First-principles data

Calculations on ordered ReOBr₀.₅Cl₁.₅ (C2) with BEEF-vdW yield a density of states within about 0.2 eV of the Fermi level of 0.535 states/eV per atom.
Calculations on WIr4 (I4/m) with DFT-LDA yield a density of states within about 0.2 eV of the Fermi level of 0.838 states/eV per atom.
Calculations on ZrMo2CrN4 (P3m1) with DFT (PBEsol) yield a density of states within about 0.2 eV of the Fermi level of 0.462 states/eV per atom, a spin polarisation near the Fermi level of 24.30 % and a largest spin moment on one atom of 1.251 μB.
Measurements on unstrained Fe3Ge (Pm-3m) find an ordered moment of 2.2 μB (for Fe, by magnetisation measurements). Calculations on Fe₃Ge (Pm-3m) (uniaxially strained by +2% along [001]) with PBEsol+SOC yield a density of states within about 0.2 eV of the Fermi level of 0.780 states/eV per atom, a largest spin moment on one atom of 2.147 μB and a largest orbital moment on one atom, in size of 0.064 μB.
Calculations on Au₄AgGa (Cmmm) with optB88-vdW yield a density of states within about 0.2 eV of the Fermi level of 0.282 states/eV per atom.
With SCAN, we obtain for TiWRu₃Al₃ (Pmm2) a density of states within about 0.2 eV of the Fermi level of 0.682 states/eV per atom.
With DFT-LDA, we obtain for SrNiGa₆ (P4/mmm) a density of states within about 0.2 eV of the Fermi level of 0.275 states/eV per atom.
With DFT (r2SCAN), we obtain for Pb₃Hg₂S₄Te (R3m) (at p = 6 GPa) a density of states within about 0.2 eV of the Fermi level of 0.053 states/eV per atom.
Calculations on Au₃Sn₄ (C2/m) with OFR2 yield a density of states within about 0.2 eV of the Fermi level of 0.375 states/eV per atom.
Calculations on Y₅CoHg₄ (P4/mmm) (at p = 1 GPa) with DFT (PBEsol) yield a density of states within about 0.2 eV of the Fermi level of 0.886 states/eV per atom, a spin polarisation near the Fermi level of -4.74 % and a largest spin moment on one atom of 0.920 μB.
With optB86b-vdW+SOC, we obtain for MoCr3 (Cmcm) a density of states within about 0.2 eV of the Fermi level of 0.773 states/eV per atom.
With DFT (PBEsol), we obtain for CoZrNi₂Si₄ (Pmm2) (with the lattice vectors of CoPtNi₂Si₄) a density of states within about 0.2 eV of the Fermi level of 0.515 states/eV per atom.